vdW-DF-cx predicts that CsCaHCl$_{2}$ (space group P4/mmm) has a volume of 26.8 Å³/atom.

HSE06+D3 gives Hf$_{2}$ZrS$_{4}$Te$_{2}$ (space group C2/m) a volume of 26.2 Å³/atom.

DFT (PBEsol) predicts that FeRuRh$_{8}$Ni$_{2}$ (space group Cm) has a volume of 13.0 Å³/atom.

r2SCAN meta-GGA gives Zr$_{3}$VIn$_{2}$C$_{2}$ (space group P3m1) a volume of 17.1 Å³/atom.

r2SCAN meta-GGA gives Y$_{2}$CoNi$_{3}$Si$_{4}$ (space group P$\bar{4}$m2) a volume of 14.6 Å³/atom.

r2SCAN+D3(BJ)-ATM predicts that Hf$_{2}$Zr$_{3}$Se$_{10}$ (space group C2/m) has a volume of 25.7 Å³/atom.

MACE-MPA-0 (machine-learned potential) gives Ga$_{3}$NAsSb (space group Imm2) (remark: doubtful: it relaxed to a cell whose proportions differ from the given one's by over 8%) a volume of 20.5 Å³/atom.

DFT (PBEsol) predicts that FeAl$_{6}$ (space group Cmcm) has a volume of 14.8 Å³/atom.

HSE06 hybrid DFT predicts that tetragonal lead titanate (space group P4mm) has a volume of 13.5 Å³/atom. When it is measured, the volume is 12.62 Å³/atom (298 K, diffraction).

PET-MAD-S 1.6 (machine-learned potential) predicts that tantalum hemicarbide (Ta$_{2}$C) (space group P$\bar{3}$1m) has a volume of 13.7 Å³/atom. As measured, Ta2C (P-3m1) has a volume of 13.77 Å³/atom (293 K, diffraction).

DFT (PBEsol) gives In3Au (space group Fm-3m) a volume of 22.9 Å³/atom.

PET-MAD-S 1.6 (machine-learned potential) predicts that TiPtAu (space group I4mm) has a volume of 16.3 Å³/atom.

r2SCAN0 predicts that CdHgZn$_{2}$Te$_{4}$ (space group I$\bar{4}$) has a volume of 31.4 Å³/atom.

r2SCAN meta-GGA predicts that SrAsH (space group P2$_{1}$/m) has a volume of 22.4 Å³/atom.

DFT (PBEsol) predicts that YTi$_{2}$Ga$_{2}$ (space group I4/mmm) has a volume of 18.9 Å³/atom.

r2SCAN meta-GGA predicts that Rh$_{2}$As$_{2}$TeSe (space group P2$_{1}$) has a volume of 18.9 Å³/atom.

HSE06 hybrid DFT predicts that Hf2NiAs (space group P21/m) has a volume of 17.1 Å³/atom.

r2SCAN+D3(BJ) predicts that KScO$_{2}$ (space group P6$_{3}$/mmc) has a volume of 13.4 Å³/atom.

DFT (PBEsol) predicts that TaNb$_{4}$Mn$_{5}$ (space group P4/mmm) has a volume of 13.9 Å³/atom.

MS2 predicts that Sr$_{4}$PbO$_{6}$ (space group R$\bar{3}$c) has a volume of 16.1 Å³/atom.

DFT (PBEsol) gives Sr$_{6}$Al$_{3}$GaAs$_{8}$ (space group P1) a volume of 26.4 Å³/atom.

EAM (force field) gives Fe$_{2}$Co$_{4}$Pd$_{3}$Pt$_{3}$ (space group Cm) a volume of 13.1 Å³/atom.

SevenNet-l3i5 (machine-learned potential) gives Ta$_{6}$FeGa$_{2}$ (space group P$\bar{6}$2m) a volume of 17.0 Å³/atom.

r2SCAN meta-GGA predicts that BaAu2SiS2Se2 (space group P21212) has a volume of 26.3 Å³/atom.